First-principles data

Within PBE, CoNi₄Si₁₀ (cobalt nickel silicide) in R3̄m, No. 166 (+0.75% uniaxial strain along [0001]) is found to have a V/N of 13 Å3/atom. Sc₂AlN₃ (scandium aluminum nitride) in Immm, No. 71 (+1% biaxial strain in the (001) plane) was studied in MS2, where its V/N equals 11 Å3/atom. SrHfRu4Si4 in C2/m (+0.8% biaxial strain in the (010) plane) was studied in PBEsol, where its V/N equals 16 Å3/atom. Mn₂P₂S₃Se₃ in R3, No. 146 was studied in r²SCAN+rVV10, where its V/N equals 22 Å3/atom. Hf2Ti7 in Amm2 was studied in AM05, where its V/N equals 18 Å3/atom. Cu in Fm-3m was studied in PBE, where its V/N equals 12 Å3/atom. As measured, Cu (Fm-3m) has a volume of 11.81 Å³/atom (diffraction). Within PET-OMat-S (machine-learned potential), rock-salt GeSe (at 1 GPa) is found to have a V/N of 22 Å3/atom. When GeSe (Pnma) at ambient pressure is measured, the volume is 22.57 Å³/atom (diffraction). intermetallic TlGaBi₂ in P4/mmm, No. 123 was studied in revPBE, where its V/N equals 31 Å3/atom. CuIn2O4 in Fd-3m was studied in rVV10, where its V/N equals 13 Å3/atom. When CuIn2O4 (I4/mmm) is measured, the volume is 13.51 Å³/atom (diffraction). Within LDA, Y₃AlN₄ (yttrium aluminum nitride) in R3̄m, No. 166 is found to have a V/N of 13 Å3/atom. Within LDA, SnPBr in P3m1, No. 156 is found to have a V/N of 25 Å3/atom. Within optB88-vdW, Li₃NbS₄ (lithium niobium sulfide) in P4̄3m, No. 215 (+0.75% biaxial strain in the (001) plane) is found to have a V/N of 27 Å3/atom. α-cristobalite SiO₂ in P4₃2₁2, No. 96 was studied in MACE-MPA-0 (machine-learned potential), where its V/N equals 16 Å3/atom. Measurements on it find a volume of 14.40 Å³/atom (338 K, diffraction). Zn₂SnSiO₆ in R3, No. 146 (+2.4% biaxial strain in the (0001) plane) was studied in r2SCAN, where its V/N equals 10 Å3/atom. intermetallic Fe₄Co₃Pd in Im3̄m, No. 229 (-1.5% uniaxial strain along [111]) was studied in SevenNet-l3i5 (machine-learned potential), where its V/N equals 12 Å3/atom. Within PBE, W3MoGeSi7 in I4mm (-3% biaxial strain in the (110) plane) is found to have a V/N of 13 Å3/atom. KNa₃NiO₃ (potassium sodium nickel oxide) in Cc, No. 9 was studied in PBE+U, where its V/N equals 16 Å3/atom. Within r2SCAN, Pb₂SnSe₃ (lead tin selenide) in Immm, No. 71 is found to have a V/N of 29 Å3/atom. Within MACE-MPA-0 (machine-learned potential), half-Heusler ZrCoBi is found to have a V/N of 20 Å3/atom. Within LDA, CuBiPI in R3m is found to have a V/N of 24 Å3/atom. TaSi (tantalum silicide) in Cmmm, No. 65 was studied in PET-OMat-S (machine-learned potential), where its V/N equals 16 Å3/atom. BaGe (barium germanide) in Cmcm, No. 63 was studied in revPBE, where its V/N equals 35 Å3/atom. Measurements on BaGe (Cmcm) find a volume of 32.45 Å³/atom (diffraction). TaNb₃P₄ (tantalum niobium phosphide) in P1, No. 1 (P1 order with 44% unlike pairs) was studied in PBE, where its V/N equals 16 Å3/atom. Within PBEsol, tetragonal BaC2 in I4/mmm is found to have a V/N of 22 Å3/atom.